When an isolated sheet of SnSe is calculated with GGA-PBEsol, the computed band gap is 0.69 eV. When monoclinic ordered CoGe0.25Si0.75 (No. 6) is calculated with GGA-PBEsol, the formation energy is -0.53 eV per atom. We ran rev-vdW-DF2 on a sheet of FeGa2S4 (P-3m1) (2 layers) and found that its work function is 4.52 eV. We ran GGA-PBE on the (110) surface of Fe2Ni (I4/mmm) (5.3 Å film) and found that its surface energy is 2.35 J/m². We ran GGA-PBEsol on tetragonal ordered Ta0.5Nb0.5C (No. 123) and found that its density is 11.26 g/cm³, its mean distance to the nearest neighbour is 2.223 Å, its mean distance from Ta to its 6 nearest neighbours is 2.223 Å and its mean distance from Nb to its 6 nearest neighbours is 2.223 Å. When Cd_{Al} in α-NaAlO2 (+1.2% biaxial strain in the (0001) plane (indexed on the ordered cell), 1 in 7) is calculated with DFT-LDA, the net spin moment of the cell is 1 μB and the largest spin moment on one atom is 0.139 μB. When a (11-20)-oriented surface of hexagonal SrAlGe (No. 187) (thickness t = 8.7 Å) is calculated with GGA-PBE, the surface energy is 0.78 J/m². We ran r²SCAN on a (001) film of AgCl (about 11 Å thick, with Na for the outermost Ag) and found that its mean distance to the nearest neighbour is 2.754 Å, its height between the outermost atoms is 8.463 Å and its distance from a replaced site to the nearest atom of the rest of the film is 2.735 Å. When trigonal GaBNP (No. 156) is calculated with GGA-PBE, the lattice constant a is 3.209 Å, the lattice constant c is 5.394 Å, the density is 4.333 g/cm³, the mean distance to the nearest neighbour is 1.786 Å and the mean distance from Ga to its 3 nearest neighbours is 1.984 Å. We ran HSE on monoclinic InAl2N3 (No. 8) and found that its computed widest gap near the Fermi level is 2.841 eV and its computed gap between filled and empty levels is 2.841 eV. We ran DFT-LDA on 3R-NbS2 and found that its density of states within about 0.2 eV of the Fermi level is 0.858 states/eV per atom and its mean Fermi velocity is 2.546 10⁵ m/s. We ran HSE on a (10-10)-oriented slab of ZrS (t ≈ 12 Å, outermost S atoms replaced with N) (remark: doubtful: this k-mesh is coarse for a metal) and found that its work function is 2.62 eV. We ran GGA-PBEsol on a (0 0 1)-oriented surface of monoclinic Ta3GeSi5 (No. 5) (thickness t = 6.6 Å) and found that its work function is 4.34 eV. When an isolated sheet of monoclinic In4Ga2TeSe5 (No. 8) (layer number N = 1) is calculated with r2SCAN+rVV10 (remark: doubtful: it includes the strain energy of another functional's geometry), the formation energy is -0.54 eV per atom. We ran HSE06@PBE on a (010)-oriented slab of ZrO2 (ca. 8 Å thick) and found that its computed band gap is 3.56 eV. We ran DFT-LDA on trigonal AlIn2Ga9Se12 (No. 157) and found that its electron effective mass is 0.09 electron masses. We ran MACE-MPA-0 (machine-learned potential) on tetragonal Hf2PtCu (No. 123) and found that its volume is 17.8 Å³ per atom. We ran MACE-MPA-0 (machine-learned potential) on In2TeSe (P4/mmm) and found that its bulk modulus is 40 GPa. We ran GGA-PBEsol on tetragonal CoCu2 (No. 139) and found that its longitudinal speed of sound in a polycrystal is 5.435 km/s, its transverse speed of sound in a polycrystal is 2.666 km/s and its elastic Debye temperature is 400.5 K. When the (110) surface of YCu (Pm-3m) (9.7 Å film) is calculated with r²SCAN, the density of states within about 0.2 eV of the Fermi level is 0.829 states/eV per atom. When Ba5Si3 (P4/ncc) is calculated with SevenNet-0 (machine-learned potential), the formation energy is -0.42 eV per atom. As measured, it has a formation enthalpy of -339.2 kJ/mol (powder, Knudsen effusion vapour pressures). When monoclinic YAl3P2N2 (No. 8) is calculated with vdW-DF-C09, the computed band gap is 0.74 eV. When neutral K_{Lu} in rhombohedral KLuF4 (No. 166) (supercell of 24 atoms) is calculated with GGA-PBEsol (remark: doubtful), the computed widest gap near the Fermi level is 7.268 eV. When a (0 1 0)-oriented surface of hexagonal TiMoSi2 (No. 187) (thickness t = 4.4 Å) is calculated with GGA-PBEsol, the mean distance to the nearest neighbour is 2.485 Å, the distance between the film's outermost nuclei is 2.684 Å and the shortest distance between two atoms is 2.339 Å.